Simulation summary

Calculations on orthorhombic PbCl2 (+1.2% (010) biaxial strain) with DFT-PBEsol (remark: without LO-TO splitting) yield a highest-frequency Γ mode without LO–TO splitting of 219 cm^-1. With LAK, we obtain for L12 Ni3Al a V/N of 11.5 Å3/atom. Calculations on ordered LiTa0.5Nb0.5O3 (space group R3) with vdW-DF-C09 yield a V/N of 10.6 Å3/atom. Calculations on Fe2Co3Pt7Ni2 (space group P4mm) with EAM (force field) (remark: without LO-TO splitting) yield a highest-frequency Γ mode without LO–TO splitting of 244 cm^-1. Calculations on HfWSi4 (space group F222) with SCAN yield a near-Fermi-level density of states (DOS, window half-width ≈ 0.2 eV) of 0.254 states/eV per atom. Calculations on β-TaNO with DFT-PBEsol yield a lattice parameter along the a axis of 4.957 Å, a lattice parameter b of 5.028 Å, a c of 5.178 Å, a calculated density of 11.02 g/cc, a mean nearest-neighbour (NN) spacing of 2.023 Å and an angle β between the conventional lattice vectors a and c of 99.82 °. Measurements on it find a = 4.968, b = 5.037, c = 5.185 Å (powder, on the paper's own axes). Calculations on Zn3SeTe2 (space group I-4m2) with DFT (LDA) yield a Θ_D (elastic) of 244.2 K. With DFT (LDA), we obtain for As (space group Cmce) (at 0.5 gigapascals) a near-Fermi-level density of states (DOS, window half-width ≈ 0.2 eV) of 0.102 states/eV per atom.